| crystal | space group | experimental value | theory | remark | result |
|---|---|---|---|---|---|
| YSbS3 | P2_1/m, no. 11 | - | HSE06 | - | calculated smallest direct band-gap energy E_g,dir 1.96 eV |
| bismuth diselenide (BiSe2) | C2/m, no. 12 | - | HSE06 | - | calculated smallest direct band-gap energy E_g,dir 1.30 eV |
| Na2MgSiO4 | Pc, no. 7 | - | HSE06 | - | calculated smallest direct band-gap energy E_g,dir 5.77 eV |
| HgCd2Te2Se | Cmc2_1, no. 36 | - | HSE06 | - | calculated smallest direct band-gap energy E_g,dir 1.01 eV |
| lithium calcium ruthenium oxide (LiCa3RuO6) | R-3c, no. 167 | - | HSE06 | - | calculated smallest direct band-gap energy E_g,dir 2.85 eV |
| LiSrBS3 | Pnma, no. 62 | - | HSE06 | - | calculated smallest direct band-gap energy E_g,dir 3.46 eV; calculated band-gap energy (incl. SOC) 3.42 eV |
| silver copper aluminum sulfide (AgCuAl2S4) | I-4, no. 82 | - | HSE06 | - | calculated smallest direct band-gap energy E_g,dir 3.04 eV |
| pre-perovskite lead(II) titanate | - | PbTiO3 (P4mm): density 7.9 g/cm³ (single crystal) | HSE06 | - | calculated smallest direct band-gap energy E_g,dir 3.61 eV; calculated density 6.80 g/cc; signed distance to the hull of all other phases (positive above) -18 meV/atom |
| TaBr4Cl | P-1 | - | HSE06 | - | calculated smallest direct band-gap energy E_g,dir 3.15 eV |
| Ca3(BO3)2 | R-3c | - | HSE06 | - | calculated smallest direct band-gap energy E_g,dir 6.76 eV |
| CdIn3AsTe4 | P1, no. 1 | - | HSE06 | - | calculated smallest direct band-gap energy E_g,dir 1.35 eV; calculated density 5.58 g/cc; signed distance to the hull of all other phases (positive above) 9 meV/atom |
| Sr2Hf3O8 | C2/m | - | HSE06 | - | calculated smallest direct band-gap energy E_g,dir 6.15 eV; calculated band-gap energy (incl. SOC) 5.95 eV; calculated density 7.05 g/cc; signed distance to the hull of all other phases (positive above) 46 meV/atom |
| icosahedral boron arsenide (B6As) | - | B6As (R-3m): smallest direct gap 3.46 eV (film, room-temperature spectroscopic ellipsometry) | HSE06 | - | calculated smallest direct band-gap energy E_g,dir 3.58 eV |
| lutetium copper telluride (LuCuTe2) | P3m1, no. 156 | - | r²SCANh | - | calculated smallest direct band-gap energy E_g,dir 2.32 eV; calculated band-gap energy (incl. SOC) 1.17 eV; calculated density 7.46 g/cc; signed distance to the hull of all other phases (positive above) 29 meV/atom |
| magnesium gallium tin nitride (MgGa2SnN4) | Pmn2_1, no. 31 | - | HSE06 | - | calculated smallest direct band-gap energy E_g,dir 2.46 eV |
| Sc2TeS2 | Immm, no. 71 | - | HSE06+D3 | - | calculated smallest direct band-gap energy E_g,dir 2.00 eV; calculated density 3.93 g/cc; signed distance to the hull of all other phases (positive above) 43 meV/atom |
| Ge2ON2 | Cmc2_1, no. 36 | - | HSE06 | - | calculated smallest direct band-gap energy E_g,dir 4.56 eV; calculated band-gap energy (incl. SOC) 4.43 eV |
| gallium monosulfide (GaS) | R3m, no. 160 | GaS (P63/mmc): smallest direct gap 2.92 eV (modulated reflectance at room temperature); GaS (hexagonal (lamellar), P63/mmc): density 3.86 g/cm³ | HSE06+D3 | - | calculated smallest direct band-gap energy E_g,dir 2.71 eV; calculated density 4.06 g/cc; signed distance to the hull of all other phases (positive above) -86 meV/atom |
| La5Si3N9 | Cmce | - | HSE06 | - | calculated smallest direct band-gap energy E_g,dir 2.92 eV; calculated band-gap energy (incl. SOC) 2.92 eV |
| barium bismuth indium selenide (Ba2BiInSe5) | Cmc2_1, no. 36 | density 6.049 g/cm³ (single crystal, 293 K, X-ray density, single-crystal X-ray diffraction) | HSE06 | - | calculated smallest direct band-gap energy E_g,dir 2.14 eV; calculated density 5.92 g/cc; signed distance to the hull of all other phases (positive above) -14 meV/atom |
| Zn2SiO5 | Imm2, no. 44 | - | r2SCAN | - | calculated smallest direct band-gap energy E_g,dir 2.98 eV |
| Y2O2(O2) | P-3m1 | - | HSE06 | - | calculated smallest direct band-gap energy E_g,dir 5.07 eV |
| gallium molybdenum oxide (GaMoO4) | I4_1md, no. 109 | - | r²SCANh | - | calculated smallest direct band-gap energy E_g,dir 2.20 eV; calculated band-gap energy (incl. SOC) 2.01 eV; calculated density 6.05 g/cc; signed distance to the hull of all other phases (positive above) 39 meV/atom |
| Na3YSi6O15 | C2/m, no. 12 | - | HSE06 | - | calculated smallest direct band-gap energy E_g,dir 6.58 eV; calculated band-gap energy (incl. SOC) 6.51 eV |
| zinc indium selenide (Zn3In2Se6) | R3, no. 146 | - | HSE06 | - | calculated smallest direct band-gap energy E_g,dir 1.87 eV; calculated density 5.21 g/cc; signed distance to the hull of all other phases (positive above) 17 meV/atom |
| sodium ruthenium vanadium oxide (NaRu2V3O12) | P-1, no. 2 | - | r²SCAN+U | - | calculated smallest direct band-gap energy E_g,dir 0.48 eV |
| CaSc4Si3O13 | P6_3, no. 173 | - | HSE06 | - | calculated smallest direct band-gap energy E_g,dir 5.89 eV |
| Er4O4S3 | Amm2, no. 38 | - | HSE06 | 4f levels left out | calculated smallest direct band-gap energy E_g,dir 3.02 eV; calculated band-gap energy (incl. SOC) 3.01 eV |
| barium sulfide (Ba2S3) | I4_1md, no. 109 | - | HSE06 | - | calculated smallest direct band-gap energy E_g,dir 2.58 eV |
| silver aluminium oxide (AgAlO2) | Pna2_1, no. 33 | band gap 2.83 eV | HSE06 | - | calculated smallest direct band-gap energy E_g,dir 2.60 eV; calculated band-gap energy (incl. SOC) 2.34 eV; calculated density 5.39 g/cc; signed distance to the hull of all other phases (positive above) 43 meV/atom |
| ZnAl2O4 spinel | Fd-3m | - | HSE06 | - | calculated smallest direct band-gap energy E_g,dir 5.99 eV |
| cadmium zirconium oxide (Cd3Zr2O7) | Cmc2_1, no. 36 | - | HSE06 | - | calculated smallest direct band-gap energy E_g,dir 3.56 eV; calculated density 6.70 g/cc; signed distance to the hull of all other phases (positive above) 31 meV/atom |